hexagonal RbC8 (rubidium graphite) (#191), uniaxial strain ∥ [0001]: +1% by LDA => average transverse strain -0.018 %
cubic RuSi (ruthenium monosilicide) (#198), in the CoSi lattice by PBEsol => average nearest-neighbor distance 2.275 Å, average of the 13 shortest interatomic distances from the Ru site 2.510 Å
rhombohedral ordered AlP0.5Sb0.5 (#160), biaxial ε_∥ = -1%, (0001) plane by PBE => lattice constant a 4.098 Å, c 20.49 Å, ρ_calc 3.454 g/cc, average nearest-neighbor distance 2.460 Å, smallest first-neighbour distance of aluminum 2.388 Å, longest Al–neighbour distance in the first coordination sphere 2.675 Å
monoclinic ordered PdGe0.25Si0.75 (#6) by LDA => calculated band gap E_g 0.00 eV
1T-hafnium(IV) selenide by GW (G₀W₀@PBE) => calculated lowest direct bandgap 2.211 eV [expt.: smallest direct gap = 2.02 eV (1T, reflectivity)]
orthorhombic CaPbTi2O5Te (#38) by r²SCAN (remark: doubtful: the gap is so narrow that the bands may be inverted) => reciprocal of the direction-averaged inverse hole effective mass 0.297 m_e
chalcopyrite zinc silicon diarsenide (#122), biaxial ε_∥ = -3%, (100) plane by PBEsol (remark: doubtful) => static dielectric constant ε_0 14.2
NbMo3S8 (Imm2), -2.4% uniaxial strain along [100] by PBE+D3(BJ) => longest Nb–neighbour distance in the first coordination sphere 2.448 Å, average transverse strain 0.411 %